Task: estimate the r²SCAN+rVV10 result for trigonal MgGe₂HfO₅ (space group No. 156) (remark: doubtful).
Answer: unit-cell edge length c 15.35 angstrom

Task: estimate the PBE result for AuGaSe2 (space group P3m1) (at 3 GPa) (remark: doubtful).
Answer: unit-cell edge length c 6.639 angstrom

Q: What does PBE give for Sr3Ti2SnO9 (space group P4/mmm) (+1.2% uniaxial strain along [100])?
A: The unit-cell edge length c is 11.94 angstrom, the mass per unit volume is 5.336 g/cm^3, the ⟨d_NN⟩ is 2.140 angstrom, the shortest center-to-vertex distance in the O coordination polyhedron is 1.936 angstrom, the longest O bond length in the first coordination shell is 2.086 angstrom and the average lateral strain is -0.273 %.

Task: estimate the PBEsol result for wurtzite copper hydride (+2% biaxial strain parallel to (101̄0)).
Answer: unit-cell edge length c 4.589 angstrom, mass per unit volume 6.769 g/cm^3, ⟨d_NN⟩ 1.716 angstrom, shortest center-to-vertex distance in the H coordination polyhedron 1.716 angstrom, longest H bond length in the first coordination shell 1.735 angstrom and strain perpendicular to the (101̄0) plane -2.321 %
Experiment gives unstrained CuH (wurtzite, P63mc) a = 2.899, c = 4.623 Å and a density of 6.41 g/cm³.

Q: What does PBEsol give for tetragonal MoRe₂O₉ (space group No. 123) (-1% biaxial strain parallel to (100))?
A: The unit-cell edge length c is 11.22 angstrom, the mass per unit volume is 6.424 g/cm^3, the ⟨d_NN⟩ is 1.865 angstrom, the shortest center-to-vertex distance in the Mo coordination polyhedron is 1.867 angstrom, the longest Mo bond length in the first coordination shell is 1.894 angstrom and the strain perpendicular to the (100) plane is 0.176 %.

Task: estimate the PBEsol result for hexagonal Mg₂Ni (-2.4% biaxial strain parallel to (101̄0)).
Answer: unit-cell edge length c 12.74 angstrom, mass per unit volume 3.692 g/cm^3, ⟨d_NN⟩ 2.585 angstrom, shortest center-to-vertex distance in the Ni coordination polyhedron 2.510 angstrom, longest Ni bond length in the first coordination shell 2.671 angstrom and strain perpendicular to the (101̄0) plane 1.607 %
When unstrained Mg2Ni (Mg2Ni type, P6222) is measured, the density is 3.46 g/cm³. When unstrained Mg2Ni (hexagonal, P6222) is measured, a = 5.19, c = 13.22 Å.

Q: What does r²SCAN give for rutile germanium dioxide (-1% biaxial strain parallel to (100))?
A: The unit-cell edge length c is 2.849 angstrom, the mass per unit volume is 6.253 g/cm^3, the ⟨d_NN⟩ is 1.872 angstrom, the shortest center-to-vertex distance in the Ge coordination polyhedron is 1.872 angstrom, the longest Ge bond length in the first coordination shell is 1.910 angstrom and the strain perpendicular to the (100) plane is 1.105 %.
Experiment gives unstrained GeO2 (rutile type, P42/mnm) a = 4.397, c = 2.862 Å. Experiment gives unstrained GeO2 (rutile, P42/mnm) a density of 6.28 g/cm³ (298 K).

Q: What does r²SCAN give for trigonal In₃GaAl₂N₆ (space group No. 156) (+1% biaxial strain parallel to (101̄0))?
A: The unit-cell edge length c is 16.54 angstrom, the mass per unit volume is 5.748 g/cm^3, the ⟨d_NN⟩ is 1.997 angstrom, the shortest center-to-vertex distance in the Al coordination polyhedron is 1.887 angstrom, the longest Al bond length in the first coordination shell is 2.011 angstrom and the strain perpendicular to the (101̄0) plane is -0.769 %.

Task: estimate the PBEsol result for matlockite (PbFCl) (space group P4/nmm) (-2% biaxial strain in the (100) plane).
Answer: unit-cell edge length c 7.050 angstrom, mass per unit volume 7.437 g/cm^3, ⟨d_NN⟩ 2.675 angstrom, shortest center-to-vertex distance in the Cl coordination polyhedron 3.054 angstrom, longest Cl bond length in the first coordination shell 3.546 angstrom and strain perpendicular to the (100) plane 2.185 %
When unstrained PbFCl (matlockite, P4/nmm) is measured, a = 4.1, c = 7.22 Å (single crystal, X-ray rotation and Laue) and the density is 7.12 g/cm³ (microbalance).

Task: estimate the PBE+D3(BJ) result for 2H-tungsten diselenide (space group No. 194) (+1% [112̄0] uniaxial strain).
Answer: unit-cell edge length c 12.77 angstrom, mass per unit volume 9.459 g/cm^3, ⟨d_NN⟩ 2.534 angstrom, shortest center-to-vertex distance in the Se coordination polyhedron 2.534 angstrom, longest Se bond length in the first coordination shell 2.541 angstrom and average lateral strain -0.169 %
In the lab, unstrained WSe2 (2H hexagonal, P63/mmc) shows a = 3.282, c = 12.96 Å (quoted from earlier work). In the lab, unstrained WSe2 (hexagonal, P63/mmc) shows a density of 9.2 g/cm³ (298 K).

Task: estimate the r²SCAN result for tetragonal CsPbBr₂Cl (space group No. 123) (+0.8% biaxial strain parallel to (100)).
Answer: unit-cell edge length c 5.704 angstrom, mass per unit volume 4.370 g/cm^3, ⟨d_NN⟩ 3.159 angstrom, shortest center-to-vertex distance in the Cl coordination polyhedron 2.852 angstrom, longest Cl bond length in the first coordination shell 2.852 angstrom and strain perpendicular to the (100) plane -0.219 %

Q: What does r²SCAN give for rhombohedral ordered Sn₀.₇₅Si₀.₂₅O₂ (space group No. 148) (+3% [112̄0] uniaxial strain)?
A: The unit-cell edge length c is 8.767 angstrom, the mass per unit volume is 6.941 g/cm^3, the ⟨d_NN⟩ is 1.910 angstrom, the shortest center-to-vertex distance in the Sn coordination polyhedron is 2.002 angstrom, the longest Sn bond length in the first coordination shell is 2.194 angstrom and the average lateral strain is -0.778 %.

Task: estimate the r²SCAN result for rhombohedral CsKH₆HfO₆ (space group No. 146) (remark: doubtful).
Answer: unit-cell edge length c 12.57 angstrom and mean bond length between the Hf site and its 6 nearest neighbours 2.089 angstrom

Task: estimate the PBE result for hexagonal ZrTaN₂ (space group No. 187) (-2.25% [112̄0] uniaxial strain).
Answer: unit-cell edge length c 5.609 angstrom, mass per unit volume 11.12 g/cm^3, ⟨d_NN⟩ 2.217 angstrom, shortest center-to-vertex distance in the Zr coordination polyhedron 2.285 angstrom, longest Zr bond length in the first coordination shell 2.302 angstrom and average lateral strain 0.534 %

Task: estimate the PBE result for tetragonal titanium orthosilicate (TiSiO₄) (space group No. 109) (+1.5% biaxial strain parallel to (100)).
Answer: unit-cell edge length c 5.832 angstrom, mass per unit volume 4.050 g/cm^3, ⟨d_NN⟩ 1.815 angstrom, shortest center-to-vertex distance in the O coordination polyhedron 1.754 angstrom, longest O bond length in the first coordination shell 2.021 angstrom and strain perpendicular to the (100) plane -0.717 %

Task: estimate the PBEsol result for tetragonal Sn₃Se₂Te (space group No. 139) (+1% biaxial strain parallel to (100)).
Answer: unit-cell edge length c 18.37 angstrom, mass per unit volume 6.288 g/cm^3, ⟨d_NN⟩ 2.994 angstrom, shortest center-to-vertex distance in the Se coordination polyhedron 2.972 angstrom, longest Se bond length in the first coordination shell 3.042 angstrom and strain perpendicular to the (100) plane -0.916 %

Task: estimate the PBEsol result for tetragonal AgIn (space group No. 123) (+0.5% biaxial strain parallel to (100)).
Answer: unit-cell edge length c 4.206 angstrom, mass per unit volume 9.329 g/cm^3, ⟨d_NN⟩ 3.022 angstrom, shortest center-to-vertex distance in the Ag coordination polyhedron 3.022 angstrom, longest Ag bond length in the first coordination shell 3.092 angstrom and strain perpendicular to the (100) plane -0.923 %

Q: What does PBEsol give for rhombohedral Cu₃TaTe₃Se (space group No. 160) (-1.2% biaxial strain parallel to (101̄0))?
A: The unit-cell edge length c is 10.08 angstrom, the mass per unit volume is 7.209 g/cm^3, the ⟨d_NN⟩ is 2.479 angstrom and the longest Cu bond length in the first coordination shell is 2.934 angstrom.

Q: What does r²SCAN+D3(BJ) give for trigonal PbHgS₂ (space group No. 156)?
A: The unit-cell edge length c is 15.31 angstrom, the mass per unit volume is 6.731 g/cm^3 and the ⟨d_NN⟩ is 2.585 angstrom.

Q: What does PBE give for tetragonal ordered Hf₀.₂₅Ti₀.₇₅N (space group No. 123) (+3% biaxial strain parallel to (100))?
A: The unit-cell edge length c is 8.917 angstrom, the mass per unit volume is 7.353 g/cm^3, the ⟨d_NN⟩ is 2.144 angstrom, the shortest center-to-vertex distance in the Ti coordination polyhedron is 2.068 angstrom, the longest Ti bond length in the first coordination shell is 2.391 angstrom and the strain perpendicular to the (100) plane is -1.693 %.

Q: What does PBEsol give for alpha-sodium cobalt oxide (+1% [11̄00] uniaxial strain)?
A: The unit-cell edge length c is 15.34 angstrom, the mass per unit volume is 5.075 g/cm^3, the ⟨d_NN⟩ is 2.023 angstrom, the shortest center-to-vertex distance in the Co coordination polyhedron is 1.926 angstrom, the longest Co bond length in the first coordination shell is 1.935 angstrom and the average lateral strain is -0.250 %.
Experimentally, unstrained NaCoO2 (O3-type layered, R-3m) has a = 2.886, c = 15.587 Å (300 K, hexagonal setting, synchrotron powder XRD).

Task: estimate the PBE result for rhombohedral CoCu (space group No. 166) (-0.75% [112̄0] uniaxial strain).
Answer: unit-cell edge length c 12.73 angstrom, mass per unit volume 8.918 g/cm^3, ⟨d_NN⟩ 2.478 angstrom, shortest center-to-vertex distance in the Co coordination polyhedron 2.478 angstrom, longest Co bond length in the first coordination shell 2.565 angstrom and average lateral strain 0.222 %

Q: What does PBE give for tetragonal tungsten trioxide (space group No. 130) (+1.5% biaxial strain parallel to (100))?
A: The unit-cell edge length c is 8.089 angstrom, the mass per unit volume is 6.607 g/cm^3, the ⟨d_NN⟩ is 1.840 angstrom, the shortest center-to-vertex distance in the O coordination polyhedron is 1.763 angstrom, the longest O bond length in the first coordination shell is 1.918 angstrom and the strain perpendicular to the (100) plane is -0.465 %.
Measurements on unstrained WO3 (P21/c) find a density of 7.16 g/cm³ (crystalline, approximate). Measurements on unstrained WO3 (P4/ncc) find a = 5.288, c = 7.863 Å (diffraction).

Q: What does LDA give for tetragonal LiBeAs (space group No. 129) (-2% [100] uniaxial strain)?
A: The unit-cell edge length c is 6.096 angstrom, the mass per unit volume is 3.726 g/cm^3, the ⟨d_NN⟩ is 2.382 angstrom, the shortest center-to-vertex distance in the As coordination polyhedron is 2.276 angstrom, the longest As bond length in the first coordination shell is 2.303 angstrom and the average lateral strain is 0.228 %.
Experimentally, unstrained LiBeAs (ZrSiS type, P4/nmm) has a = 3.749, c = 6.219 Å (single crystal, X-ray diffraction) and a density of 3.41 g/cm³ (single crystal).

Q: What does PBE give for MgIn2GeO6 (space group P-6m2) (at 16 GPa)?
A: The unit-cell edge length c is 11.34 angstrom, the mass per unit volume is 6.269 g/cm^3, the ⟨d_NN⟩ is 1.926 angstrom and the mean bond length between the Mg site and its 3 nearest neighbours is 1.949 angstrom.

Q: What does PBEsol give for NiAs-type molybdenum mononitride (space group No. 194) (+1.5% [112̄0] uniaxial strain)?
A: The unit-cell edge length c is 5.621 angstrom, the mass per unit volume is 9.247 g/cm^3, the ⟨d_NN⟩ is 2.161 angstrom, the shortest center-to-vertex distance in the N coordination polyhedron is 2.161 angstrom, the longest N bond length in the first coordination shell is 2.164 angstrom and the average lateral strain is -0.367 %.
In experiments on unstrained MoN (phase not stated), the density is 9180 kg/m³.

Task: estimate the PBEsol result for rhombohedral Ti₂TaNbCo₈ (space group No. 160) (+3% [112̄0] uniaxial strain).
Answer: unit-cell edge length c 22.68 angstrom, mass per unit volume 9.610 g/cm^3, ⟨d_NN⟩ 2.427 angstrom, shortest center-to-vertex distance in the Co coordination polyhedron 2.309 angstrom, longest Co bond length in the first coordination shell 2.865 angstrom and average lateral strain -0.756 %

Q: What does PBE give for MgZn3O4 (space group I-42m) (+1.5% biaxial strain in the (100) plane)?
A: The unit-cell edge length c is 9.378 angstrom, the mass per unit volume is 4.756 g/cm^3, the ⟨d_NN⟩ is 1.997 angstrom, the shortest center-to-vertex distance in the O coordination polyhedron is 1.989 angstrom, the longest O bond length in the first coordination shell is 2.013 angstrom and the strain perpendicular to the (100) plane is -2.262 %.

Q: What does PBEsol give for trigonal Bi₄P₂Te₅Se (space group No. 156) (-2% biaxial strain parallel to (101̄0))?
A: The unit-cell edge length c is 22.45 angstrom, the mass per unit volume is 7.905 g/cm^3, the ⟨d_NN⟩ is 2.907 angstrom, the shortest center-to-vertex distance in the P coordination polyhedron is 2.751 angstrom, the longest P bond length in the first coordination shell is 2.882 angstrom and the strain perpendicular to the (101̄0) plane is 1.604 %.

Task: estimate the PBEsol result for tetragonal BaTiO3 (space group P4mm) (-1.5% biaxial strain in the (001) plane) (remark: doubtful).
Answer: unit-cell edge length c 4.124 angstrom and strain perpendicular to the (001) plane 2.160 %
In the lab, unstrained BaTiO3 (tetragonal perovskite, P4mm) shows a = 3.994, c = 4.038 Å (298 K).

Q: What does PBEsol give for tetragonal MnFeCo₂ (space group No. 99) (+0.5% [100] uniaxial strain) (remark: doubtful)?
A: The unit-cell edge length c is 6.945 angstrom, the mass per unit volume is 9.226 g/cm^3, the ⟨d_NN⟩ is 2.430 angstrom, the shortest center-to-vertex distance in the Co coordination polyhedron is 2.430 angstrom, the longest Co bond length in the first coordination shell is 2.464 angstrom and the average lateral strain is -0.041 %.

Task: estimate the PBEsol result for tetragonal tantalum dioxyfluoride (TaO₂F) (space group No. 131) (-2.4% biaxial strain parallel to (100)).
Answer: unit-cell edge length c 7.534 angstrom, mass per unit volume 6.707 g/cm^3, ⟨d_NN⟩ 1.918 angstrom, shortest center-to-vertex distance in the Ta coordination polyhedron 1.882 angstrom, longest Ta bond length in the first coordination shell 1.979 angstrom and strain perpendicular to the (100) plane 0.306 %